| Compound | Symmetry | Case | Theory | Remark | Highest phonon wavenumber at q = 0 (without LO–TO splitting) [1/cm] | expt. |
|---|---|---|---|---|---|---|
| Co$_2$LaZr | P4/mmm | - | HSE06 | without LO-TO splitting | 205 | - |
| Ag3PS4 | Pmn21 | +0.5% biaxial strain in the (001) plane | PBEsol | without LO-TO splitting | 518 | - |
| hexagonal MoTe$_2$ | - | under uniaxial strain of +1% in the [0001] direction | r2SCAN+rVV10 | without LO-TO splitting | 293 | unstrained MoTe2 (P63/mmc): highest zone-centre phonon = 290 cm⁻¹ (micro-Raman) |
| Ga$_2$MgN$_4$Si | I$\bar{4}$2m | -3% (001) biaxial strain | PBEsol | without LO-TO splitting | 816 | - |